In (I4/mmm) was studied in r2SCAN+SOC, where its volume equals 26 Å³ per atom. When it is measured, the volume is 26.14 Å³/atom (diffraction).

Within rev-vdW-DF2, fluorite-type SiO2 is found to have a volume of 8 Å³ per atom. In the lab, SiO2 (P3221) shows a volume of 12.56 Å³/atom (298 K, diffraction).

ordered Cd0.5Zn0.5O (P3m1) was studied in PET-MAD-S 1.6 (machine-learned potential), where its volume equals 14 Å³ per atom.

Within DFT-PBEsol, ordered Sn1.5Ge0.5C (P6_3mc) (+1.5% (11-20) biaxial strain) is found to have a volume of 20 Å³ per atom.

Within DFT-PBEsol, Ti2TaNbCo8 (R3m) (at 5 GPa) is found to have a volume of 12 Å³ per atom.

Within PBE+D3(BJ), ordered Ca0.5Sr0.5GeO3 (P4/mmm) is found to have a volume of 11 Å³ per atom.

h-WO3 (P6/mmm) (at 6 GPa) was studied in DFT (LDA), where its volume equals 14 Å³ per atom. When WO3 (P6/mmm) at ambient pressure is measured, the volume is 14.99 Å³/atom (diffraction).

SnO2 (P42/nmc) was studied in DFT (LDA), where its volume equals 11 Å³ per atom. When SnO2 (P42/mnm) is measured, the volume is 11.91 Å³/atom (diffraction).

Cd5ZnSSe5 (Cm) (+2.4% uniaxial strain along [010]) was studied in DFT-PBE, where its volume equals 28 Å³ per atom.

TaNbO5 (Amm2) was studied in DFT-PBEsol, where its volume equals 14 Å³ per atom.

ordered NbAs0.5P0.5 (Cm) (-2% strain applied along the [100] axis) was studied in PET-OMAD-S (machine-learned potential), where its volume equals 16 Å³ per atom.

willemite-II Si3N4 was studied in revPBE, where its volume equals 10 Å³ per atom. In the lab, Si3N4 (P63/m) shows a volume of 10.39 Å³/atom (200 K, diffraction).

Ba3Ti2O7 (Fmm2) was studied in rigid-ion Morse (force field) (remark: doubtful), where its volume equals 14 Å³ per atom.

Within DFT (r2SCAN), Sc2Cd3SnO8 (Cm) is found to have a volume of 14 Å³ per atom.

Within PET-OMat-S (machine-learned potential), TaW2Mo2 (Fmm2) is found to have a volume of 16 Å³ per atom.

Within DFT-PBE, sphalerite-type CdTe (+1.6% strain applied along the [001] axis) is found to have a volume of 36 Å³ per atom. Experiment gives unstrained CdTe (F-43m) a volume of 34.01 Å³/atom (diffraction).

Within PET-OMat-S+D3(BJ) (machine-learned potential), Na3Cu5O4 (Cm) is found to have a volume of 14 Å³ per atom.

Within MACE-MPA-0 (machine-learned potential), ordered YTa0.5Nb0.5O4 (C2) is found to have a volume of 13 Å³ per atom.

Cu2PbTiO4 (I-4m2) (at 10 GPa) was studied in DFT-PBEsol, where its volume equals 12 Å³ per atom.

Within DFT-PBEsol, Pt3Al (Pm-3m) is found to have a volume of 15 Å³ per atom.

Within SevenNet-0 (machine-learned potential), TaRhCo2 (P4/mmm) is found to have a volume of 13 Å³ per atom.

Within bond-order (force field), Cd5SeTe4 (R3m) (-2.4% biaxial strain in the (0001) plane) is found to have a volume of 32 Å³ per atom.

RuBNP (P-6m2) was studied in rev-vdW-DF2, where its volume equals 14 Å³ per atom.

Within PET-MAD-S 1.6 (machine-learned potential), In6N2As3Sb (P3m1) is found to have a volume of 25 Å³ per atom.